cubic SrO (Pm-3m) / r2SCAN meta-GGA / energy relative to the rock-salt phase 384.3 meV per atom
trigonal K3LuTa2O8 (P-3m1), keeping the K3LuV2O8 lattice / DD-r2SCANH / calculated E_gap 7.70 eV
rhombohedral Mg2Zn3Se4Te (R3m), [1-100] axis strained uniaxially by -2.4% / SevenNet-l3i5 (machine-learned potential) / E_strain 2.248 meV per atom / uniaxial stress (tension positive) -1.105 GPa
tetragonal CuAgGaBO4 (I-4) / HSE06 hybrid DFT (remark: doubtful) / calculated E_g (direct) 1.569 eV
tetragonal NbWGe2Si2 (P4mm) / WC / calculated E_gap 0.00 eV
tetragonal NaBaSF (P4/nmm) / DFT (PBEsol) / E_f -2.38 eV/atom
hexagonal W6GeSi2 (P-62m) / DFT-LDA / density of electronic states g(E) within roughly 0.2 eV on either side of the Fermi level 0.599 states/eV per atom
rhombohedral Co2GaBiO6 (R3) / HSE06 hybrid DFT (remark: not the ground state) / E_f -1.32 eV/atom
orthorhombic Sr6SiGeO2 (Imm2), P = 2 GPa / r2SCAN+SOC / calculated E_gap 0.35 eV
B1 ZnO, [111] axis strained uniaxially by -0.5% / r2SCAN+D4 (remark: without LO-TO splitting) / top zone-centre optical mode 250 cm-1 [experiment: unstrained ZnO (P63mc): highest zone-centre phonon 551.7 cm⁻¹ (single crystal, 10 K, inelastic neutron scattering)]
monoclinic CaZnP (C2/m), [010] axis strained uniaxially by +1% / evGW0@r2SCAN / calculated E_gap 1.30 eV
anhydrite (CaSO4), [100] axis strained uniaxially by +0.8% / DFT-LDA / volume per atom 12.3 Å³/atom [experiment: unstrained CaSO4 (Cmcm): volume 12.76 Å³/atom (diffraction)]